formula & symmetry & method & result & expt. \\
\hline
orthorhombic InSe & #58 & MACE-MPA-0 (machine-learned potential) & G_H 11.47 GPa; Young's modulus (Voigt–Reuss–Hill average) 29.18 GPa; Voigt-Reuss-Hill Poisson ratio ν_VRH 0.272; longitudinal wave speed c_L in a polycrystal 2.556 km s⁻¹; speed of sound (shear waves, polycrystal) 1.432 km s⁻¹; Debye characteristic temperature from elastic data 154.9 K & InSe (hexagonal): Debye temperature = 190 K \\
WZ InP & - & r2SCAN meta-GGA & G_H 34.42 GPa; Young's modulus (Voigt–Reuss–Hill average) 88.42 GPa; elastic stiffness constant C11 118.3 GPa; elastic stiffness constant C12 49.36 GPa; elastic stiffness constant C13 36.05 GPa & InP (F-43m): shear modulus = 34.3 GPa (isotropic average of measured elastic constants); InP (zincblende, F-43m): Young's modulus = 93.8 GPa (isotropic polycrystal average) \\